Simulation summary

formula; symmetry; case; functional; remark; result; experiment
orthorhombic SnGe₅Si₂; Cmm2; +4.5% biaxial strain in the (001) plane, other dimensions held; HISS+SOC; doubtful; calculated lowest direct band-gap energy E_dir 0.305 eV; -
PbFCl-type LaSeF; P4/nmm; -; HSE; -; calculated lowest direct band-gap energy E_dir 2.019 eV; band gap 2.2 eV
monoclinic ZnSeF; C2; +1.6% biaxial strain in the (001) plane; HSE; -; "calculated lowest direct band-gap energy E_dir 2.931 eV; E_strain 1.846 meV per atom; mean in-plane stress σ_∥ (positive = tensile) 0.793 GPa"; -
BiSbOS2; P4/nmm; -; LDA (VWN); -; calculated lowest direct band-gap energy E_dir 0.195 eV; -
rhombohedral ScInAl₂N₄ (scandium indium aluminum nitride); R3m; -; HSE; -; calculated lowest direct band-gap energy E_dir 3.690 eV; -
KNaTiF6; P312; +3% biaxial strain in the (10-10) plane; HSE; -; calculated lowest direct band-gap energy E_dir 7.291 eV; -
zinc-blende BeS; F-43m; +1% biaxial strain in the (110) plane; OFR2; -; calculated lowest direct band-gap energy E_dir 5.662 eV; -
triclinic BaCu₂TiTe₃Se; P1; -; HSE; -; calculated lowest direct band-gap energy E_dir 1.544 eV; -
ilmenite-type LiNbO3; R-3; +1% biaxial strain in the (11-20) plane; MGGAC; -; calculated lowest direct band-gap energy E_dir 4.651 eV; unstrained LiNbO3 (R3c): smallest direct gap 3.8 eV (single crystal, optical absorption)
zinc-blende BAs; -; -; LDA; -; calculated lowest direct band-gap energy E_dir 3.303 eV; smallest direct gap 4.12 eV (zinc blende, 300 K, spectroscopic ellipsometry)
orthorhombic Ca₂HfOS₃; Immm; -; HSE; -; calculated lowest direct band-gap energy E_dir 2.428 eV; -
orthorhombic Mg₂GeO₄; Fddd; -; GGA-PBEsol; -; calculated lowest direct band-gap energy E_dir 3.138 eV; Mg2GeO4 (spinel, Fd-3m): optical gap 5.1 eV (film, spectroscopic ellipsometry)